At the DFT-r2SCAN level, Ba3NiO9V2 (space group No. 194) shows a highest spin magnetic moment among all atomic sites of 1.680 μ_B. At the DFT-r2SCAN level, CsCrSn3O8 (space group Cm) shows a highest spin magnetic moment among all atomic sites of 2.910 μ_B. According to DFT-PBE, Re2CoSi (space group F-43m) (on the lattice of Mn2CoSi) has a highest spin magnetic moment among all atomic sites of 1.049 μ_B. Measurements on CoSO4 (α, Cmcm) find an ordered moment of 3.3 μB (for Co, 4.2 K). At the DFT-PBE level, CoSO4 (space group Cmcm) (spins alternating (001) planes) shows a highest spin magnetic moment among all atomic sites of 2.558 μ_B and an energy relative to the ferromagnetically initialized state of -22.47 meV per Co atom. According to DFT-r2SCAN, CrTaO4 (space group Cmmm) (-1% biaxial strain in the (001) plane) has a highest spin magnetic moment among all atomic sites of 2.858 μ_B. According to DFT-PBE, C2FeMnO6 (space group No. 148) ((0001) biaxial strain, ε = +1.5%) has a highest spin magnetic moment among all atomic sites of 4.220 μ_B, a strain energy of 2.899 meV per atom and a direction-averaged in-plane stress σ_ip (positive for tension) of 3.179 GPa. According to RPBE, hexagonal Gd2O3 (space group P-3m1) (+2.4% uniaxial strain along [0001]) has a highest spin magnetic moment among all atomic sites of 6.993 μ_B. At the DFT-PBE level, BrClH4MnO2 (space group No. 8) ([010] axis strained uniaxially by +1%) shows a highest spin magnetic moment among all atomic sites of 4.120 μ_B. Experiment gives Fe3Se4 (C2/m) an ordered moment of 2.89 μB (for Fe, on one of the two iron sites, at 4.2 K, by neutron diffraction). At the DFT-HSE06 level, Cr3S4-type Fe3Se4 (magnetic moments reversed on every other (010) plane) shows a highest spin magnetic moment among all atomic sites of 3.127 μ_B. At the PBE+U level, CdF9Na3Ni2 (space group No. 123) shows a highest spin magnetic moment among all atomic sites of 1.850 μ_B. At the DFT-PBE level, Ba2CrCuF8 (space group No. 69) ((100) biaxial strain, ε = +1.5%) shows a highest spin magnetic moment among all atomic sites of 3.445 μ_B, a strain energy of 1.765 meV per atom and a direction-averaged in-plane stress σ_ip (positive for tension) of 1.334 GPa. According to DFT-r2SCAN, BaMnSbBi (space group I4/mmm) has a highest spin magnetic moment among all atomic sites of 4.168 μ_B. At the DFT-PBEsol level, BiNiY (space group No. 216) (at the lattice parameters of YPtBi) shows a highest spin magnetic moment among all atomic sites of 0.000 μ_B. According to WC, Bi2FeAlO6 (space group C2/m) (remark: doubtful) has a highest spin magnetic moment among all atomic sites of 2.084 μ_B. According to DFT-PBEsol, CoO3Zn (space group No. 148) ([0001] axis strained uniaxially by +1%) has a highest spin magnetic moment among all atomic sites of 0.657 μ_B, a strain energy of 0.362 meV per atom and a longitudinal stress in uniaxial tension (+) or compression (−) of 1.821 GPa. According to DFT-r2SCAN, In2CrO3 (space group Pnma) has a highest spin magnetic moment among all atomic sites of 2.900 μ_B. According to PBE+U, Ba5CFe4O13 (space group No. 6) has a highest spin magnetic moment among all atomic sites of 4.220 μ_B. At the DFT-PBEsol level, Cu2MnTe4Ti (space group No. 121) (P = 4 GPa) shows a highest spin magnetic moment among all atomic sites of 3.917 μ_B. At the PBE+U level, Sr2FeOsO6 (space group I4/mmm) shows a highest spin magnetic moment among all atomic sites of 4.240 μ_B. Measurements on O3RuSr (perovskite, Pnma) at ambient pressure find an ordered moment of 1.4 μB (for Ru, neutron diffraction). According to DFT-HSE06, cubic O3RuSr (P = 2.5 GPa) has a highest spin magnetic moment among all atomic sites of 1.107 μ_B. According to DFT-PBE, Cs2I6MnNi (space group No. 164) has a highest spin magnetic moment among all atomic sites of 4.303 μ_B. According to DFT-PBE, FeMnO6ScSr (space group No. 146) has a highest spin magnetic moment among all atomic sites of 3.795 μ_B. Experimentally, CoF2 (P42/mnm) has an ordered moment of 2.57 μB (rutile, powder, for Co, neutron diffraction). According to DFT-PBEsol, rutile CoF2 has a highest spin magnetic moment among all atomic sites of 2.470 μ_B. According to PBE+U, F18Mn2Sr2Zn5 (space group No. 2) has a highest spin magnetic moment among all atomic sites of 4.680 μ_B.